First-principles data

## BeTiN<sub>2</sub> (Pnma)
r2SCANh results
computed bandgap energy: 2.27 eV

## PbSO<sub>4</sub> (Pmn2<sub>1</sub>)
r2SCAN+rVV10 results
calculated density: 5.88 g/cm^3
ΔE vs. competing phases: 48 meV per atom
cohesive energy (E<sub>coh</sub>): 4.52 eV per atom
experiment: PbSO4 (Pnma): cohesive energy 2390.4 kJ/mol (standard enthalpy of atomisation at 298 K); PbSO4 (anglesite, Pnma): density 6.29 g/cm³

## Be2SiO4 (R-3)
r2SCAN0 results
computed minimum direct energy gap: 9.22 eV
calculated density: 3.02 g/cm^3
experiment: band gap 8.5 eV (single crystal, 300 K, estimate from VUV reflection and luminescence excitation spectra), density 2.98 g/cm³ (phenacite)

## KOsO4 (I41/a)
r2SCAN results
calculated density: 4.79 g/cm^3
ΔE vs. competing phases: -33 meV per atom
cohesive energy (E<sub>coh</sub>): 4.79 eV per atom

## TlBiPo2 (Fd-3m)
r2SCAN+rVV10 results
E<sub>form</sub>: -0.22 eV per atom

## Mg<sub>2</sub>MnZn (F-43m)
r2SCAN results
maximum atomic magnetic moment μ<sub>max</sub>: 4.07 Bohr magnetons
volume magnetization μ<sub>0M</sub>: 0.67 T
modulus of the electron spin polarization P(E<sub>F</sub>): 34 %
min(E<sub>non</sub>-FM) − E<sub>FM</sub>: 139.2 meV per magnetic atom

## LuAlSe<sub>3</sub> (Pnma)
HSE06 results
computed minimum direct energy gap: 2.49 eV

## sulvanite Cu3VS4 (P-43m)
PBE results
shear modulus G: 26 GPa
Young's modulus of elasticity: 64 GPa

## Mn<sub>2</sub>NCl (R-3m)
PBE results
E<sub>form</sub>: -0.33 eV per atom

## Li<sub>2</sub>Mn<sub>2</sub>Hg<sub>13</sub>O<sub>3</sub> (P2/m)
r2SCAN results
E<sub>form</sub>: -0.66 eV per atom

## Mo2FeB2 (Immm)
r2SCAN results
E<sub>form</sub>: -0.41 eV per atom

## Tm<sub>4</sub>Ag<sub>7</sub>In<sub>5</sub> (P-43m)
PBE results
E<sub>form</sub>: -0.34 eV per atom